Calculated properties

DD-r²SCANH with spin-orbit coupling predicts that dawsonite-type NaGa(CO<sub>3</sub>)(OH)<sub>2</sub> has a calculated band gap of 8.8 eV. HSE predicts that SrP<sub>2</sub> (P2<sub>1</sub>/c) has a calculated band gap of 1.4 eV. In the lab, it shows a band gap of 1.3 eV (UV-vis spectroscopy). HSEsol predicts that Cs<sub>2</sub>CuSb (Cmcm) has a calculated band gap of 0.0 eV. r²SCAN gives Fe3Al2 (R-3m) a calculated band gap of 0.0 eV. HSE gives NaTbHf<sub>2</sub>O<sub>6</sub> (Imm2) (remark: 4f levels left out) a calculated band gap of 5.9 eV. rev-vdW-DF2 gives CuBr<sub>2</sub> (C2/m) a calculated band gap of 0.0 eV. HSE gives Ca<sub>3</sub>GaAs<sub>3</sub> (Pnma) a calculated band gap of 1.0 eV. DD-r²SCANH with spin-orbit coupling predicts that Cs2GeIF5 (P-6) has a calculated band gap of 6.2 eV. GGA-PBE gives pyrite-type RhSe<sub>2</sub> a calculated band gap of 0.0 eV. In the lab, RhSe2 (IrSe2 structure, Pnma) shows an optical gap of 0.6 eV (polycrystal, n-type). r²SCAN gives EuGa<sub>4</sub> (I4/mmm) a calculated band gap of 0.0 eV. HSE predicts that Ac<sub>4</sub>O<sub>5</sub>Te (I-4m2) has a calculated band gap of 1.9 eV. r²SCAN+rVV10 gives CsPb<sub>2</sub>BrF<sub>4</sub> (P4/mmm) a calculated band gap of 3.0 eV.